Computed values

Q: What does DFT-r2SCAN give for MgAuPd2 [P4_2/mmc] (+1% uniaxial strain along [110])?
A: The computed band gap is 0.00 eV.

Task: estimate the DFT-PBEsol result for M-Nb2O5 (+2% uniaxial strain along [110], other dimensions held) (remark: without LO-TO splitting).
Answer: highest zone-center phonon frequency 980 cm⁻¹
In experiments on unstrained Nb2O5 (H, P2/m), the highest zone-centre phonon is 995 cm⁻¹ (298 K).

Task: estimate the DFT-r2SCAN result for SnPb3SeTe2S [Fmm2] (remark: doubtful: the cells may differ in a second way, such as a distortion that only some of them made, so their differences needn't come from the stated change).
Answer: energy relative to the Pmm2 order with 46% unlike pairs -8.527 meV/atom

Task: estimate the DFT-r2SCAN result for WPd4 [I4/m] (remark: doubtful: it includes the strain energy of another functional's geometry).
Answer: formation energy -0.07 eV per atom

Q: What does PET-OMat-S (machine-learned potential) give for CoTa [Pm-3m] (remark: not the ground state)?
A: The volume is 14.6 Å³ per atom.

Task: estimate the DFT-r2SCAN result for PtCr3N [P-4m2].
Answer: formation energy -0.52 eV per atom

Task: estimate the LDA (VWN) result for BiCaBaBr [R-3m] (remark: doubtful).
Answer: hole mass (harmonic mean over directions) 1.360 m_e

Task: estimate the PET-OMAD-S (machine-learned potential) result for SnIn2CdAs3P [P1].
Answer: formation energy -0.13 eV per atom

Task: estimate the optPBE-vdW result for InPd2 [Pnma].
Answer: density of states within about 0.4 eV of the Fermi level 0.400 states/eV per atom

Q: What does PBEsol+U give for a sheet of ZrNI?
A: The computed band gap is 1.77 eV.

Task: estimate the PBEsol+DMFT result for FeSbO4 [I4_1md].
Answer: largest lasting moment of a d shell in the paramagnet 4.709 μB and largest instantaneous moment of a d shell 4.736 μB

Task: estimate the rVV10 result for C2H6Cl5TaTe [Cmc2_1].
Answer: volume 17.3 Å³ per atom
In the lab, it shows a volume of 17.25 Å³/atom (100 K, diffraction).

Q: What does HISS give for LaDyCu2Si2 [P-3m1]?
A: The computed band gap is 0.00 eV.

Q: What does DFT-r2SCAN give for Ni2RuCo7 [P3m1]?
A: The density of states within about 0.2 eV of the Fermi level is 0.843 states/eV per atom, the spin polarisation near the Fermi level is -51.35 % and the largest spin moment on one atom is 1.964 μB.

Task: estimate the DFT-HSE06 result for CuAu-ordered InCuS2 (+1.6% biaxial strain in the (001) plane).
Answer: computed smallest direct gap 1.125 eV, median energy of the optical transitions 6.361 eV, energy relative to the unstrained cell 2.297 meV/atom and mean in-plane stress, positive in tension 1.147 GPa
When unstrained InCuS2 (I-42d) is measured, the band gap is 1.5 eV (optical absorption and thermoreflectance).

Q: What does SCAN give for Bi2Ba2O5 [Ima2] (remark: doubtful: it includes the strain energy of another functional's geometry)?
A: The formation energy is -1.98 eV per atom.